Computed values

- Ge6STe5 (#1): SevenNet-0 (machine-learned potential) bulk modulus 21 GPa
- MnRh (#221): LAK density of states within about 0.2 eV of the Fermi energy 0.998 states/eV per atom, Fermi-surface average of vF 3.696 10⁵ m/s, near-EF spin polarization 50.69 %, largest local spin magnetic moment μ_spin 3.868 μ_B; vs observed: MnRh (tetragonal CuAu (L1_0) type, P4/mmm): ordered moment 2.3 μB (for Mn, 77 K, neutron diffraction)
- ordered Ga0.5In0.5N (#123): PBEsol bulk modulus 193 GPa
- ordered Ga0.75Al0.25N (#26), +3% strain applied along the [100] axis: PET-OMAD-S (machine-learned potential) strain energy 8.232 meV per atom, applied uniaxial stress (σ > 0 for tension) 7.829 GPa
- ordered MoSe0.75Te1.25 (#156): HSE06@PBE computed minimum direct band gap 1.270 eV
- NbN (#225): PET-MAD-S 1.6 (machine-learned potential) energy relative to the WC-type phase 237.8 meV per atom
- Cs2AgSbI6 (P4/mmm), -2.25% uniaxial strain along [110]: PBE+D3 cell volume per atom 44.4 Å³/atom
- Ca2TiSnO6 (#99): MACE-MPA-0+D3(BJ) (machine-learned potential) cell volume per atom 12.6 Å³/atom
- YBiTe3 (#160), under biaxial strain of +0.8% in the (0001) plane: PBE+D3(BJ) a-axis lattice constant 4.358 Å, lattice parameter c 30.53 Å, volumetric mass density 6.753 g cm⁻³, mean nearest-neighbor separation 3.042 Å, minimum distance from Te to its nearest neighbors 3.001 Å, longest center-to-vertex distance in the Te coordination polyhedron 3.329 Å; vs observed: unstrained YBiTe3 (Bi2Te2S type, R-3m): density 6.78 g/cm³ (directly measured density)
- CuS (#131), under biaxial strain of +2% in the (001) plane: PET-MAD-S 1.6 (machine-learned potential) cell volume per atom 18.1 Å³/atom; vs observed: unstrained CuS (P63/mmc): volume 16.97 Å³/atom (diffraction)
- W2MoVS8 (#25), +1% strain applied along the [001] axis: PBE+D3(BJ) a-axis lattice constant 3.144 Å, lattice parameter b 11.87 Å, lattice parameter c 5.518 Å, volumetric mass density 6.219 g cm⁻³, mean nearest-neighbor separation 2.380 Å, minimum distance from Mo to its nearest neighbors 2.389 Å
- ordered PtSe1.5Te0.5, 2D slab: LDA computed electronic band gap 0.00 eV
- 3C-SiC (#216), -1.2% strain applied along the [001] axis: PET-OMat-S (machine-learned potential) strain energy 1.507 meV per atom, applied uniaxial stress (σ > 0 for tension) -3.804 GPa
- FeSi-type OsSi (P213), -1% biaxial strain in the (111) plane: MACE-MPA-0 (machine-learned potential) (remark: without LO-TO splitting) highest phonon wavenumber at q = 0 (without LO–TO splitting) 435 cm^-1
- InB3N4 (#215): PET-OMat-S (machine-learned potential) (remark: without LO-TO splitting) highest phonon wavenumber at q = 0 (without LO–TO splitting) 952 cm^-1
- Ce2NiSi3 (#187), -1.5% strain applied along the [11-20] axis: PBEsol lattice parameter c 7.913 Å, volumetric mass density 6.359 g cm⁻³, mean nearest-neighbor separation 2.537 Å, minimum distance from Ce to its nearest neighbors 2.982 Å, longest center-to-vertex distance in the Ce coordination polyhedron 3.118 Å, mean transverse strain ε_trans 0.568 %